Formula; Symmetry; System; Theory; Remark; Result; measured
O6 Si2 Ti1; C222; lattice parameters set to SnSi2O6 values; PBEsol; -; "average distance from each atom to its closest neighbor 1.653 angstrom; average distance from the Ti site to its 4 nearest neighbors 1.813 angstrom"; -
Ag1 Na4 Tl3; P-4m2; -; PET-OMAD-S (machine-learned potential); -; compression modulus 25 GPa; -
Ge1 O12 Si2 Sn3; P2; at 5 gigapascals; HSE06@PBE; -; calculated energy band gap 3.72 eV; -
S8 Sn3 Zr1; R-3m; (0001) biaxial strain, ε = +3%; PBE; -; "strain energy Es 10.52 meV per atom; direction-averaged in-plane stress σip (positive for tension) 2.226 GPa"; -
Hf1 O8 Si1 Zr2; I-4; -; MACE-MPA-0 (machine-learned potential); doubtful: the cell is unstable against strain in DFT; "C11 318.2 GPa; C12 224.2 GPa; C13 125.2 GPa; C33 302.7 GPa; C44 -1.45 GPa"; -
Cd4SSeTe2; Pm; at 2 GPa; PBEsol; without LO-TO splitting; highest Γ-point phonon frequency 274 cm^-1; -
2H-CuScO2; -; -; PBEsol; -; volume per atom 12.6 Å3/atom; volume 12.78 Å³/atom (11 K, diffraction)
Ba; Im-3m; -; r2SCAN; -; average DOS within approximately ±0.2 eV of the Fermi level 1.230 states/eV per atom; -
Al1 Ga1 P2; P-4m2; -; PBE; -; heat of formation -0.52 eV atom⁻¹; -
SnGe; P-3m1; -; LDA; -; volume per atom 27.7 Å3/atom; -
Si1 Ti1; Cmmm; ε_[010] = +1%, uniaxial; PBE; without LO-TO splitting; highest Γ-point phonon frequency 351 cm^-1; -
body-centered cubic K; -; -; r2SCAN+D4; -; "C44 2.70 GPa; Poisson's ratio (Hill) 0.328"; C44 1.88 GPa (single crystal, 298 K, adiabatic), Poisson's ratio 0.35 (bcc, 298 K, annealed)
Mn2 Nd1 Si2; I4/mmm; under uniaxial strain of +2.25% in the [110] direction, other dimensions fixed; PBEsol; -; "average DOS within approximately ±0.2 eV of the Fermi level 1.550 states/eV per atom; spin polarisation in the vicinity of the Fermi level 49.75 %; maximum atom-resolved spin moment 2.877 μ_B; strain energy Es 5.379 meV per atom; longitudinal stress in uniaxial tension (+) or compression (−) 5.097 GPa"; unstrained Mn2 Nd1 Si2 (I4/mmm): ordered moment 2.83 μB (for Nd, 1.6 K, neutron diffraction)
C2 Si1 Ta1; P6_3mc; -; PBE; -; "ρ 7.760 g/cm^3; average distance from each atom to its closest neighbor 1.971 angstrom; unit-cell edge length a 3.216 angstrom; lattice parameter c 11.13 angstrom; average distance from the Ta site to its 4 nearest neighbors 2.086 angstrom"; -
PtCo2Ni; P4/mmm; on the lattice of FeCo2Ni; WC; -; "average DOS within approximately ±0.2 eV of the Fermi level 1.006 states/eV per atom; average Fermi velocity 3.489 10⁵ m/s; spin polarisation in the vicinity of the Fermi level -52.28 %; maximum atom-resolved spin moment 1.711 μ_B"; -
LiAlTe2; R-3m; -; SevenNet-l3i5 (machine-learned potential); -; volume per atom 24.9 Å3/atom; -
O3-NaScO2; R-3m; (0001) biaxial strain, ε = -1.5%; PBEsol; -; strain perpendicular to the (0001) plane 0.694 %; -
CsRb3Se6; Cm; -1.5% biaxial strain in the (001) plane; LDA; -; direction-averaged hole mass mh (harmonic mean) 1.161 m_e; -
Hf1 Si8 Ti7; Pm; ε_[100] = -1.6%, uniaxial; r2SCAN; -; volume per atom 14.9 Å3/atom; -
Mg4 Sr1 Ti1; P-6m2; -; LDA; -; spin polarisation in the vicinity of the Fermi level -5.64 %; -
Ba1 Co1 S2; P4/nmm; -; PBEsol; -; "average DOS within approximately ±0.2 eV of the Fermi level 0.687 states/eV per atom; spin polarisation in the vicinity of the Fermi level -6.17 %; maximum atom-resolved spin moment 0.096 μ_B"; ordered moment 3 μB (for Co, roughly, by neutron diffraction, on a powder)
Co1 Na1 O6 V2; C2/m; -; r2SCAN; -; net spin moment 0.20 μB per atom; -
Mg2 S1 Te1; P3m1; -; PBEsol; -; direction-averaged hole mass mh (harmonic mean) 0.478 m_e; -
Cu1 O8 Zn7; Amm2; -; AM05; doubtful: the run may have ended in a false, metastable or unconverged electronic or spin state; net spin moment 0.00 μB per atom; -